{"compound": "As2 Ga1 In1", "space_group": "Cm, #8", "system": "-1.2% uniaxial strain along [100]", "method": "PBE", "remark": "doubtful: the gap is so narrow that the bands may be crossed or inverted", "calculated smallest direct gap [eV]": 0.025, "experiment": "Ga0.5In0.5As (alloy, F-43m): band gap 0.72 eV (polycrystal, 300 K, direct, n = 5e16 to 2.5e18 cm-3, photoconductivity)"}
{"compound": "Bi2 S3", "system": "two-dimensional crystal, -2% biaxial strain in its plane", "method": "PBE0@PBE", "calculated smallest direct gap [eV]": 2.696}
{"compound": "Hf3 S4 Se4 Zr1", "space_group": "P3m1, #156", "method": "GW (G0W0 from PBE)", "calculated smallest direct gap [eV]": 1.298}
{"compound": "Bi1 S2 Tl1", "space_group": "R-3m, #166", "method": "HSE06@PBE", "calculated smallest direct gap [eV]": 0.874, "experiment": "band gap 0.4 eV"}
{"compound": "InGaS3", "space_group": "R3c", "system": "+0.8% biaxial strain in the (0001) plane", "method": "HSE06@PBE", "remark": "doubtful: the step to a band edge, which was taken from another method's bands, may not hold here", "calculated smallest direct gap [eV]": 1.028, "experiment": "unstrained InGaS3 (P61): band gap 2.73 eV (imaging spectroscopic ellipsometry)"}
{"compound": "Mg3SeTe2", "space_group": "C2/m", "method": "r2SCAN", "calculated smallest direct gap [eV]": 1.104}
{"compound": "Ge1 Si2 Sn1", "space_group": "P-4m2, #115", "system": "-0.5% biaxial strain in the (110) plane", "method": "LDA", "remark": "doubtful: the gap is so narrow that the bands may be crossed or inverted", "calculated smallest direct gap [eV]": 0.132}
{"compound": "Mo4 S1 Se6 Te1", "space_group": "Pm, #6", "method": "LDA", "calculated smallest direct gap [eV]": 0.976}
{"compound": "Be1 Cd1 P4 Si2", "space_group": "I-4, #82", "system": "at 8 GPa", "method": "PBE", "calculated smallest direct gap [eV]": 1.323}
{"compound": "Ba2PCl", "space_group": "R-3m", "system": "+3% biaxial strain in the (10-10) plane, other dimensions held", "method": "PBEsol", "calculated smallest direct gap [eV]": 1.166}
{"compound": "As1 Mg3 P1", "space_group": "Cmme, #67", "method": "GW (G0W0 from PBE)", "calculated smallest direct gap [eV]": 1.188}
{"compound": "CsPbCl2Br perovskite", "space_group": "P4/mmm, #123", "system": "-3% uniaxial strain along [100], other dimensions held", "method": "GW (G0W0 from PBE)", "calculated smallest direct gap [eV]": 2.438, "experiment": "unstrained CsPbCl2Br (alloy, Pnma): band gap 2.88 eV"}
{"compound": "Bi1 O6 Sr2 Ta1", "space_group": "Amm2, #38", "system": "-1% biaxial strain in the (010) plane", "method": "PBEsol", "calculated smallest direct gap [eV]": 1.765}
{"compound": "Cs1 Cu1 O2", "space_group": "Cmcm, #63", "method": "PBEsol", "remark": "doubtful", "calculated smallest direct gap [eV]": 1.186}
{"compound": "Ga4 S1 Se2 Te1", "space_group": "P3m1, #156", "method": "PBE0@PBE", "calculated smallest direct gap [eV]": 1.698}
{"compound": "defect chalcopyrite ZnIn2Te4", "method": "HSE06@PBE", "calculated smallest direct gap [eV]": 1.575, "experiment": "smallest direct gap 1.87 eV (reflectivity)"}
{"compound": "WMoSe4", "space_group": "Pmmn", "system": "+0.5% uniaxial strain along [010]", "method": "GFN1-xTB (tight binding)", "calculated smallest direct gap [eV]": 1.393, "experiment": "unstrained WMoSe4 (alloy, P63/mmc): smallest direct gap 1.56 eV (optical absorption at room temperature)"}
{"compound": "Ge1 S1", "system": "two-dimensional crystal", "method": "r2SCAN", "calculated smallest direct gap [eV]": 2.044}
{"compound": "Mo3 S8 W1", "space_group": "Pmm2, #25", "method": "HSE06@PBE", "calculated smallest direct gap [eV]": 1.930}
{"compound": "Bi1 Sb3 Se6", "system": "two-dimensional crystal", "method": "HSE06", "calculated smallest direct gap [eV]": 1.309}
{"compound": "cubic perovskite BaSnO3", "system": "on the lattice of PbSnO3", "method": "GW (G0W0 from PBE)", "calculated smallest direct gap [eV]": 2.554, "experiment": "unstrained BaSnO3 (cubic perovskite, Pm-3m): smallest direct gap 3.1 eV (single crystal, optical transmission)"}
{"compound": "GeSnO3", "space_group": "Pm-3m", "method": "PBEsol", "calculated smallest direct gap [eV]": 2.390}
{"compound": "SnSi11", "space_group": "Pmm2", "method": "HSE06", "remark": "doubtful: the step to a band edge, which was taken from another method's bands, may not hold here", "calculated smallest direct gap [eV]": 0.894}
{"compound": "Ga1 Li1 O4 Si1", "space_group": "C2/m, #12", "method": "HSE06", "calculated smallest direct gap [eV]": 5.532}